Computed values

crystal, symmetry, system, functional, cell volume per atom [Å³ per atom], lab value
ZnMnTe2, "P-6m2, no. 187", -, DFT-PBE, 30.0, -
MgZnSiGeO6, R3, -0.5% uniaxial strain along [0001], DFT-PBE, 9.6, -
double perovskite strontium magnesium tungstate, "I4/m, no. 87", -, LDA+U, 11.8, -
rock-salt LuS, Fm-3m, -, DFT-PBEsol, 18.7, volume 18.82 Å³/atom (diffraction)
Cs2TiCl6, Fm-3m, at 1.5 GPa, PET-OMat-S+D3(BJ) (machine-learned potential), 27.5, Cs2TiCl6 (Fm-3m) at ambient pressure: volume 29.64 Å³/atom (diffraction)
ordered Si0.5Ge0.125Sn0.375, "Cm, no. 8", +2% [100] uniaxial strain, PET-MAD-S 1.6 (machine-learned potential), 25.9, -
hcp tantalum, -, -, DFT-PBEsol, 18.2, "Ta (P-421m): volume 18.44 Å³/atom (295 K, diffraction)"
CdSiN2, "R3m, no. 160", at 4 GPa, rSCAN, 11.9, -
antiperovskite AlGd3C, -, -, SevenNet-0 (machine-learned potential), 24.1, -
Al3YB2N6, "P3m1, no. 156", -, PET-MAD-S 1.6 (machine-learned potential), 10.0, -
rocksalt strontium sulfide, -, -, DFT (LDA), 25.8, volume 27.26 Å³/atom (diffraction)
PdSrO2, "P4/mmm, no. 123", -, DFT (LDA), 13.4, -
HfTaO4, P21/c, -, DFT-PBE, 12.4, -
Ta3SiC4, "P-43m, no. 215", +2% [001] uniaxial strain, DFT-r2SCAN, 13.3, -
praseodymium(III) oxide (Pr2O3), "P-3m1, no. 164", -1% [0001] uniaxial strain, DFT-PBEsol, 14.4, unstrained Pr2O3 (P321): volume 15.40 Å³/atom (diffraction)
Zr2InS3, P-3m1, at 1.5 GPa, DFT (LDA), 19.7, -